Ni3Sb2As2 (P21/c), (010) surface, 15.9 Å film by HISS -> density of states within about 0.2 eV of the Fermi level 0.338 states/eV per atom
UIrSi3 (I4mm, No. 107) by PBEsol+SOC (remark: doubtful) -> density of states within about 0.2 eV of the Fermi level 1.213 states/eV per atom, largest spin moment on one atom 1.448 μB, largest orbital moment on one atom, in size 1.938 μB
RbFeS2 (C2/c, No. 15) by DFT-LDA -> density of states within about 0.2 eV of the Fermi level 0.862 states/eV per atom, spin polarisation near the Fermi level -36.08 %, largest spin moment on one atom 0.614 μB; vs experimental value: ordered moment 1.83 μB (for Fe, ordered moment quoted from Bronger and co-workers)
HfTa3WC5 (I4mm), (110) surface, 8.9 Å film by r2SCAN meta-GGA -> density of states within about 0.2 eV of the Fermi level 0.308 states/eV per atom
PdNb2Te6 (C2/m, No. 12), atomically thin sheet, layer count 1 by r2SCAN+D3(BJ)-ATM -> density of states within about 0.2 eV of the Fermi level 0.259 states/eV per atom
Ta5WMo4 (P4/mmm, No. 123) by r2SCAN+D3(BJ) -> density of states within about 0.2 eV of the Fermi level 0.675 states/eV per atom
Pd8AgZn2, slab model of the (010) surface, ~10 Å thick, indexed on the ordered crystal's axes, outermost Pd replaced by Ni by DFT (PBEsol) -> density of states within about 0.2 eV of the Fermi level 0.982 states/eV per atom, spin polarisation near the Fermi level -35.35 %, largest spin moment on one atom 0.643 μB
(100) MnFe2Pt surface (I4/mmm, No. 139), 5.4 Å thick by DFT (PBEsol) (remark: not the ground state) -> density of states within about 0.2 eV of the Fermi level 1.300 states/eV per atom, spin polarisation near the Fermi level -34.11 %, largest spin moment on one atom 3.889 μB